Simulation summary

| crystal | symmetry | case | functional | remark | result | expt. |
|---|---|---|---|---|---|---|
| Bi1 Br2 La1 O2 | P4mm, no. 99 | - | PET-OMAD-S (machine-learned potential) | doubtful: it relaxed to a cell whose proportions differ from the given one's by over 8%; without LO-TO splitting | highest optical phonon frequency at Γ 483 cm^-1 | - |
| Be1 Cd4 S4 Se1 | R3m, no. 160 | - | HSE06 | - | calculated lowest direct bandgap 1.882 eV | - |
| ScAgCuIn | F-43m | - | HISS | - | DOS near E_F (about ±0.2 eV) 0.282 states/eV per atom; avg. Fermi velocity v_F 7.656 10⁵ m/s; Voigt–Reuss–Hill shear modulus 40.28 GPa; aggregate Young's modulus Y (VRH) 106.2 GPa; elastic modulus C11 120.1 GPa; elastic modulus C12 86.26 GPa | - |
| Ti2AlSi | P4/mmm | - | optB86b-vdW+SOC | - | DOS near E_F (about ±0.2 eV) 0.636 states/eV per atom | - |
| In4 S1 Se1 Te4 | Pm, no. 6 | - | r2SCAN+D3(BJ) | - | E_f -0.46 eV per atom | - |
| Cu6 Ta1 Ti2 | P6/mmm, no. 191 | - | LDA (VWN) | - | calculated electronic band gap 0.00 eV | - |
| Ba2 Mn1 O6 Ti1 | Fm-3m, no. 225 | - | HSE06 | not the ground state | cell volume per atom 12.1 Å^3/atom | - |
| As2 S1 Se3 Sr1 | P1, no. 1 | - | r2SCAN | - | cell volume per atom 29.0 Å^3/atom | - |
| Se2 V3 | I4/mmm, no. 139 | on the lattice of Nb3Se2 | PBEsol+DMFT | - | calculated electronic band gap 0.00 eV | - |
| Pb2SnGeP4 | I-4 | - | PET-MAD-S 1.6 (machine-learned potential) | - | cell volume per atom 26.0 Å^3/atom | - |
| Ti3N4 | C2/m | - | LDA | - | incompressibility 240 GPa | Ti3N4 (I-43d): bulk modulus 290 GPa (X-ray P-V equation of state in a diamond anvil cell) |
| C6 Si5 W1 | C222, no. 21 | - | HSE06 | - | E_f 0.12 eV per atom | - |
| Ca1 Cu2 S1 Se1 | C2/m, no. 12 | - | PET-MAD-S 1.6 (machine-learned potential) | - | incompressibility 72 GPa | - |
| ZrHfS3Te | P3m1 | -0.5% biaxial strain in the (0001) plane | rVV10 | - | cell volume per atom 25.0 Å^3/atom | - |
| Ge1 Zr1 | Cmcm, no. 63 | - | SCAN | - | cell volume per atom 18.6 Å^3/atom | - |
| Ge3 Se1 Sn1 Te3 | Pm, no. 6 | -1.5% biaxial strain in the (001) plane | r2SCAN+rVV10 | - | cell volume per atom 27.6 Å^3/atom | - |
| LiSiNO | R3m | - | PBEsol | - | softest optical mode frequency at q = 0 (negative if unstable) 230.3 cm^-1; lattice thermal conductivity at 300 K, averaged over x, y and z 104.5 W m⁻¹ K⁻¹; κ_ph(300 K) perpendicular to the c axis 143.4 W m⁻¹ K⁻¹; phonon thermal conductivity along the c-axis at 300 K 26.80 W m⁻¹ K⁻¹; isotropic average of the lattice thermal conductivity tensor at 300 K in the absence of isotopic disorder 110.9 W m⁻¹ K⁻¹; mean electronic dielectric constant ε_∞ 3.543 | - |
| Al2 Ga1 In1 P4 | P-42m, no. 111 | - | r2SCAN | - | cell volume per atom 21.6 Å^3/atom | - |
| C1 Mo1 W1 | P-3m1, no. 164 | - | r2SCAN | - | ab-plane electron-phonon resistivity at 300 K 20.80 μΩ·cm; phonon contribution to the c-axis resistivity at 300 K 18.58 μΩ·cm; electron-phonon coupling constant λ 0.622; conduction-electron mean free path at 300 K 5.008 nm | - |
| Co1 Ga2 Nb1 | P4/mmm, no. 123 | - | HISS | without LO-TO splitting | highest optical phonon frequency at Γ 250 cm^-1 | - |
| Au1 Cu1 | P-6m2, no. 187 | - | SCAN | - | cell volume per atom 14.5 Å^3/atom | Au1 Cu1 (P4/mmm): volume 14.39 Å³/atom (diffraction) |
| Co3 Fe2 Ge1 | P-3m1, no. 164 | -2% uniaxial strain along [0001] | PBEsol+SOC | - | DOS near E_F (about ±0.2 eV) 0.875 states/eV per atom; largest local spin magnetic moment μ_spin 2.782 μB; highest atom-resolved orbital moment m_L in absolute value 0.064 μB | - |
| Rb1 Sc1 Te2 | R-3m, no. 166 | - | PBEsol | - | electron effective mass m* 0.58 m_0 | - |
| Ag1 Au1 Sn4 | P4/mmm, no. 123 | - | r2SCAN+SOC | - | cell volume per atom 25.4 Å^3/atom | - |
| Ca2 Ga2 In1 | Immm, no. 71 | - | PET-MAD-S 1.6 (machine-learned potential) | without LO-TO splitting | highest optical phonon frequency at Γ 194 cm^-1 | - |
| As3 B1 Ga2 | P3m1, no. 156 | - | LDA | - | E_f -0.04 eV per atom | - |
| Au3 In1 | P4/mmm, no. 123 | - | HSE06 | without LO-TO splitting | highest optical phonon frequency at Γ 149 cm^-1 | - |
| Mo2 O3 | R-3c, no. 167 | +1.5% uniaxial strain along [11-20] | HSE12s | - | DOS near E_F (about ±0.2 eV) 0.112 states/eV per atom | - |
| Fe1 Pt2 Ru1 | P4/mmm, no. 123 | - | optB88-vdW | - | calculated electronic band gap 0.00 eV | - |
| Au2 Cd1 Ce1 | Fm-3m, no. 225 | - | PBEsol | - | spin polarisation in the vicinity of the Fermi level 42.40 % | - |
| CuNiO2 | C2/m | - | N12 | - | cell volume per atom 9.2 Å^3/atom | - |
| Zn | C2/m, no. 12 | - | HSE06 | - | cell volume per atom 15.3 Å^3/atom | Zn (P63/mmc): volume 15.21 Å³/atom (diffraction) |